First-principles data

B1 CdO; r2SCAN+D4 (remark: doubtful: the gap is so narrow that the bands may be crossed or inverted); computed minimum direct band gap: 1.381 eV [experiment: smallest direct gap = 2.28 eV (100 K, thermoreflectance)]
IrTi4Zr (C2/m); PET-OMat-S (machine-learned potential) (remark: without LO-TO splitting); highest-frequency Γ mode without LO–TO splitting: 240 cm^-1
Cu3Sn (P6_3/mmc), substitutional aluminum on the copper site (AlCu), 1-in-18 replacement; HSE06 hybrid DFT; average DOS within approximately ±0.4 eV of the Fermi level: 0.196 states/eV per atom
(10-10)-oriented B6Nb2Sc surface (P6/mmm), film thickness 13.9 Å; PET-MAD-S 1.6 (machine-learned potential); specific surface energy: 3.55 J/m^2
AlAs2Ga5Sb4 (Pmm2), substitutional bismuth on the antimony site (BiSb) (site 4 of 4), 1-in-8 replacement; HSE06 hybrid DFT (remark: doubtful: it includes the strain energy of another functional's geometry); substitutional energy: 0.55 eV
hexagonal Cl3La; r2SCAN meta-GGA; V/N: 26.8 A^3/atom
(010)-oriented N2OTaY surface (Pmc2_1), film thickness 10.9 Å; HSE06 hybrid DFT; mean distance to the closest neighbouring atom: 2.029 Å; extent of the slab's atomic coordinates along the surface normal: 9.938 Å; minimum nearest-neighbour distance: 1.886 Å
NbNi5Sn5Zr4 (R3m), substitutional aluminum on the tin site (AlSn) (site 5 of 5), 1-in-15 replacement; r2SCAN meta-GGA; substitutional energy: 0.14 eV
BaMo6Te8 (R-3); HSE12s (remark: doubtful: the average over energy may be far from the value at the Fermi level itself, and can even change the other way); average DOS within approximately ±0.4 eV of the Fermi level: 0.292 states/eV per atom
NiRu2Sc3 (P4/mmm), substitutional manganese on the nickel site (MnNi), 1-in-4 replacement; DFT (PBEsol); average DOS within approximately ±0.4 eV of the Fermi level: 0.581 states/eV per atom; spin polarisation near the Fermi level: -15.99 %; total magnetic moment per cell: 3.402 μB; maximum atom-resolved spin moment: 3.288 μB
Ge3N4O3Y2 (P-42_1m); HSE06 hybrid DFT; V/N: 13.0 A^3/atom
In2Ni (Fddd); DFT (PBEsol); K_0: 98 GPa
(11-20)-oriented BiGaO6Te surface (P312), film thickness 5.2 Å; TM (remark: doubtful: it includes the strain energy of another functional's geometry); specific surface energy: 1.20 J/m^2
CSScY (P6_3mc); HSE06 hybrid DFT; computed maximum gap around the Fermi energy: 0.599 eV; computed gap between the highest occupied and lowest unoccupied levels: 0.599 eV
N4NbTa2V (Pmm2), substitutional phosphorus on the nitrogen site (P_N) (next to 1 Nb, 3 Ta and 2 V), 1-in-16 replacement; MS1; average DOS within approximately ±0.4 eV of the Fermi level: 0.126 states/eV per atom
InGaP2 (Cmmm); r2SCAN meta-GGA; Voigt–Reuss–Hill shear modulus: 32.33 GPa; polycrystalline Young's modulus (Hill): 84.12 GPa; Poisson's ratio (Hill): 0.301; empirically estimated Vickers hardness: 4.882 GPa; speed of sound (longitudinal, polycrystalline): 5.167 km s⁻¹; polycrystalline transverse sound velocity: 2.757 km s⁻¹
(100)-oriented MoV5 surface (C2/m), film thickness 11.0 Å; HISS (remark: doubtful: it includes the strain energy of another functional's geometry); specific surface energy: 2.88 J/m^2
CoCuInSc (F-43m), neutral indium vacancy defect (VIn), cell size N_atoms = 32; DFT (PBEsol); average outward breathing displacement of the defect's nearest neighbours: -0.105 Å; largest host-atom relaxation distance: 0.122 Å
orthorhombic O3SrZr (Pnma); MS0; lowest photon energy hν with α ≥ 10 μm⁻¹: 4.801 eV; reflectance at 589 nm: 12.61 %; 589 nm refractive index: 2.101; optical constant k at λ = 589 nm: 0.000; 193 nm refractive index: 2.425; optical constant k at λ = 193 nm: 1.054
Ca2MgRh3, slab cut parallel to the (10-10) plane, about 10 Å thick, orientation given in the ordered crystal's axes, with lanthanum in place of the outermost calcium; HSE06 hybrid DFT; average DOS within approximately ±0.2 eV of the Fermi level: 0.429 states/eV per atom
Cu3FrNa2P2 (R-3m); r2SCAN meta-GGA; length of lattice vector a: 5.211 Å; unit-cell edge length c: 24.17 Å
(10-10)-oriented AsFe3 surface (P6_3/mmc), film thickness 4.3 Å; DFT (PBEsol); work function: 4.62 eV
TiTa8 (I4/mmm), (100) surface, 9.8 Å film; DFT (PBEsol); computed band-gap energy: 0.00 eV
AuIn8Y2 (P4/mmm), neutral carbon interstitial defect (C_i), 33-atom supercell, referenced to the pure elements; DFT (PBEsol); defect formation enthalpy ΔH_f: 2.19 eV